DFT results

In2AlYN4 [No. 111] by TM => calculated Eg 0.65 eV
Hf4SiP [No. 97] by DFT (PBEsol) => calculated Eg 0.00 eV
antifluorite lithium oxide, uniaxially strained by +3% along [111] by GW (G₀W₀@PBE) => calculated Eg 7.25 eV; vs observed: unstrained Li2O (Fm-3m): band gap 8.0 eV
SnAgCa [No. 5] by BLYP => calculated Eg 0.00 eV
BiSbS2O2 [Cmcm] by HSE06 hybrid DFT => calculated Eg 0.76 eV
Cd2GaPN4 [Pmn21] by r2SCAN meta-GGA => calculated Eg 1.10 eV
PbGe12Si3 [No. 156] by DFT (PBEsol) => calculated Eg 0.00 eV
potassium (K) [No. 229], +2% biaxial (001) strain at constant perpendicular cell length by HSE06 hybrid DFT => calculated Eg 0.00 eV; vs observed: unstrained K (Im-3m): band gap 0 eV (a metal, no gap)